Computed values

La2AsSe (No. 59)
functional: PET-OMAD-S (machine-learned potential)
V/N: 28.2 Å3/atom

MgFePt2 (P4/mmm), -0.5% biaxial strain in the (001) plane
functional: SevenNet-l3i5 (machine-learned potential)
remark: doubtful: it relaxed to a cell whose proportions differ from the given one's by over 8%
V/N: 14.3 Å3/atom

Cu2SiSTeSe (No. 4)
functional: PET-MAD-S 1.6 (machine-learned potential)
V/N: 21.1 Å3/atom

TaWIr6 (No. 123)
functional: r2SCAN+rVV10
V/N: 14.6 Å3/atom

NbMo2W (No. 123)
functional: TM
V/N: 16.1 Å3/atom

LaCu2Al3 (No. 191)
functional: r2SCAN
V/N: 17.6 Å3/atom

HfNbCu (P4/nmm)
functional: AM05
V/N: 16.6 Å3/atom

Pb2SeTe (No. 129), +2.4% biaxial strain in the (001) plane
functional: PBEsol
V/N: 32.4 Å3/atom

RbKCl2 (No. 166)
functional: HSE06
V/N: 34.4 Å3/atom

dicobalt boride (No. 140), +0.8% biaxial strain in the (001) plane
functional: r2SCAN
V/N: 8.7 Å3/atom
expt.: unstrained Co2B (I4/mcm): volume = 8.85 Å³/atom (diffraction)

Hf4AuC2S (No. 187)
functional: PBEsol
V/N: 15.3 Å3/atom

RbSiH2 (No. 5)
functional: PBEsol
V/N: 23.1 Å3/atom